DFT results

ordered GaTe0.5Se0.5 (space group #186), freestanding sheet, layer number N = 1 by HSE06@PBE -> computed band gap 2.00 eV [experiment: GaTe0.5Se0.5 (alloy, monoclinic, C2/m): band gap 1.8 eV (nanostructure, photoluminescence)]